DFT results

In2AlSb3 (P3m1) was studied in HSE06@PBE, where its theoretical band-gap energy equals 0.80 eV.

ZrNF (F4̄3m, no. 216) (+1% [001] uniaxial strain, lateral dimensions fixed) was studied in GGA-PBE, where its theoretical band-gap energy equals 3.15 eV.

Within GGA-PBE, MoNbSe₂S₂ (P3m1, no. 156) is found to have a theoretical band-gap energy of 0.00 eV.

SnTiBiLiO₆ (R3, no. 146) (+0.75% [112̄0] uniaxial strain) was studied in HSEsol, where its theoretical band-gap energy equals 3.46 eV.

B1 CaSe (+2.4% [111] uniaxial strain) was studied in PBE0, where its theoretical band-gap energy equals 3.70 eV. Measurements on unstrained CaSe (NaCl type, Fm-3m) find a band gap of 3.85 eV (single crystal, 2 K, indirect, X conduction band to Gamma valence band).

Within PBEsol0, low clinoenstatite MgSiO₃ is found to have a theoretical band-gap energy of 7.40 eV. In experiments on MgSiO3 (enstatite, Pbca), the band gap is 8.8 eV (300 K, normal-incidence specular reflectance).

Within optB88-vdW, BAl₃Sb₄ (Pmm2, no. 25) is found to have a theoretical band-gap energy of 0.00 eV.

the Ti-Ta-Co compound TiTa₂Co₉ (P4/mmm, no. 123) (at 5 GPa) was studied in GGA-PBE, where its theoretical band-gap energy equals 0.00 eV.

Within r²SCAN, ordered Cd₀.₇₅Hg₀.₂₅Se (R3̄m, no. 166) is found to have a theoretical band-gap energy of 0.00 eV.

Within GGA-PBEsol, sodium antimonide (Na₃Sb) (Pmm2, no. 25) (at 2 GPa) is found to have a theoretical band-gap energy of 0.00 eV. When Na3Sb (hexagonal, P63/mmc) is measured, the band gap is 1.1 eV (n-type photocathode).

ordered Sc₀.₈In₀.₂N (C2/m, no. 12) was studied in PBEsol0, where its theoretical band-gap energy equals 2.41 eV.

Within HSE, ordered Sn₀.₅Si₀.₅O₂ (P3̄m1, no. 164) is found to have a theoretical band-gap energy of 3.35 eV.

Within r²SCAN, ordered HfSn₀.₅Si₀.₂₅Ge₀.₂₅O₄ (P4̄m2, no. 115) (-0.8% [110] uniaxial strain) is found to have a theoretical band-gap energy of 3.85 eV.

Within GW (G₀W₀@PBE), ScIn2GaN4 (P3m1) (at 5 GPa) is found to have a theoretical band-gap energy of 1.55 eV.

Within B3LYP, 4H-Ge (P63/mmc) (+1% biaxial strain in the (0001) plane) (remark: doubtful: the step to a band edge, which was taken from another method's bands, may not hold here) is found to have a theoretical band-gap energy of 0.19 eV.

zirconium tantalum iridium silicide (ZrTa₂IrSi₄) (Pm, no. 6) was studied in DFT-LDA, where its theoretical band-gap energy equals 0.00 eV.

ScGe₂SbSe₅ (P3m1, no. 156) was studied in LDA+SOC, where its theoretical band-gap energy equals 0.35 eV.

ordered MgS₀.₅Te₀.₅ (Cm, no. 8) was studied in GGA-PBEsol, where its theoretical band-gap energy equals 1.57 eV.

ordered PbZr₀.₅Ti₀.₅O₃ (Amm2, no. 38) was studied in HSE, where its theoretical band-gap energy equals 3.31 eV.

Within HSE, ordered NiPS₁.₅Se₁.₅ (R3, no. 146) is found to have a theoretical band-gap energy of 2.50 eV.

Within DFT-LDA, a sheet of SnS2 is found to have a theoretical band-gap energy of 1.47 eV.

Within PBE0, sulvanite-type TaCu₃Se₄ (+2.4% [111] uniaxial strain, lateral dimensions fixed) is found to have a theoretical band-gap energy of 3.26 eV. Experimentally, unstrained TaCu3Se4 (P-43m) has a band gap of 2.43 eV (powder, optical absorption).

Within GGA-PBE, NbV2MoS6 (R3) is found to have a theoretical band-gap energy of 0.00 eV.

Within GW (G₀W₀@PBE), alpha-SnSe (Pnma, no. 62) (+2.25% [010] uniaxial strain) is found to have a theoretical band-gap energy of 0.90 eV. Experimentally, unstrained SnSe (B29, Pnma) has a band gap of 0.88 eV.